Computed values

Crystal	Symmetry	Case	Theory	Remark	Result	lab value
Al1 As3 Ga3 P1	Cm	ε$_{biax}$ = +0.8% in the (010) plane	r2SCAN	-	hole effective mass (harmonic mean over directions) 0.188 m_0; elastic strain energy 1.409 meV/atom; mean in-plane stress σ$_{∥}$ (positive = tensile) 1.334 GPa	-
lithium tantalum niobium selenide (Li$_{2}$TaNbSe$_{6}$)	R3	-	PBE	-	hole effective mass (harmonic mean over directions) 0.488 m_0	-
bismuth indium gallium oxide (BiInGa$_{2}$O$_{6}$)	R3	shear strain of +3.6% between the [1$\bar{1}$00] and [0001] directions	PBEsol	doubtful	hole effective mass (harmonic mean over directions) 2.126 m_0	-
rhombohedral potassium niobate	-	-	LDA+U	doubtful	hole effective mass (harmonic mean over directions) 1.630 m_0	-
lead tin titanium oxide (Pb$_{2}$SnTiO$_{6}$)	Pmm2	shear strain of +2.25% between the [100] and [010] directions	r2SCAN	doubtful	hole effective mass (harmonic mean over directions) 0.690 m_0	-
lead lanthanum niobium oxide (Pb$_{2}$LaNbO$_{6}$)	Fm$\bar{3}$m	-	PBE	-	hole effective mass (harmonic mean over directions) 0.556 m_0	-
ScTaO4	I-4m2	+3% uniaxial strain along [100], other dimensions held	GLLB-SC	-	hole effective mass (harmonic mean over directions) 2.406 m_0	-
zinc tantalum oxide (Zn$_{2}$Ta$_{2}$O$_{7}$)	C2/m	-	vdW-DF2	doubtful	hole effective mass (harmonic mean over directions) 2.622 m_0	-
Ge3 N8 Si2 Sn1	Imm2	ε$_{biax}$ = +1% in the (001) plane	PBE	doubtful	hole effective mass (harmonic mean over directions) 0.972 m_0	-
zinc tin oxide (ZnSnO$_{2}$)	P4mm	-	PBE+D3(BJ)	-	hole effective mass (harmonic mean over directions) 1.166 m_0	-
barium aluminum hafnium oxide (BaAl$_{2}$HfO$_{6}$)	P4/mmm	external pressure of 2.5 GPa	optB86b-vdW	doubtful	hole effective mass (harmonic mean over directions) 1.899 m_0	-
zinc lead oxide (Zn$_{3}$Pb$_{5}$O$_{8}$)	Imm2	-	PBEsol	doubtful	hole effective mass (harmonic mean over directions) 1.183 m_0	-
cesium zinc tin iodide (Cs$_{2}$ZnSnI$_{6}$)	P4/m	-	PBEsol	-	hole effective mass (harmonic mean over directions) 0.252 m_0	-
Mo2 S2 Se1 Te1	P3m1	ε$_{biax}$ = +0.5% in the (0001) plane	PBE+rVV10L	-	hole effective mass (harmonic mean over directions) 1.052 m_0; elastic strain energy 0.640 meV/atom; mean in-plane stress σ$_{∥}$ (positive = tensile) 1.065 GPa	-
AsI3	R-3	at 1.5 GPa	PBEsol+D3	-	hole effective mass (harmonic mean over directions) 0.843 m_0	-
HfZrO$_{4}$ (HZO)	Pban	-	MS2	doubtful	hole effective mass (harmonic mean over directions) 1.224 m_0	-
BiCrO$_{3}$ (bismuth chromite)	R32	-	r2SCAN	-	hole effective mass (harmonic mean over directions) 0.984 m_0; shear modulus (VRH average) 44.63 GPa; VRH-averaged elastic modulus E 122.4 GPa; single-crystal elastic constant C11 246.8 GPa; single-crystal elastic constant C12 152.6 GPa; single-crystal elastic constant C13 127.8 GPa	-
α-sodium aluminate	-	ε$_{biax}$ = -2.4% in the (0001) plane	PBE+D3	doubtful	hole effective mass (harmonic mean over directions) 1.017 m_0	-
high-temperature clinoenstatite (MgSiO3)	C2/c	+0.75% biaxial strain in the (001) plane	PBE	doubtful	hole effective mass (harmonic mean over directions) 3.592 m_0	-
CdCl$_{2}$ (cadmium chloride)	R$\bar{3}$m	-	r2SCAN	doubtful	hole effective mass (harmonic mean over directions) 1.309 m_0	-
cubic CsO$_{4}$Cl	-	under uniaxial strain of -0.5% in the [110] direction	r2SCAN	doubtful	hole effective mass (harmonic mean over directions) 3.609 m_0	-
rubidium strontium tin bromide (Rb$_{2}$SrSnBr$_{6}$)	P2$_{1}$/c	-	PBE	-	hole effective mass (harmonic mean over directions) 0.321 m_0	-
WS$_{2}$ (tungsten disulfide)	P6$_{3}$/mmc	under uniaxial strain of +0.75% in the [1$\bar{1}$00] direction	PBE	-	hole effective mass (harmonic mean over directions) 0.610 m_0	WS2 (single-layer 2H, P63/mmc): hole mass 0.45 m_e (monolayer, doped, 85 K, ARPES)
SnPbO2	Cmc21	-	LDA	-	hole effective mass (harmonic mean over directions) 1.295 m_0	-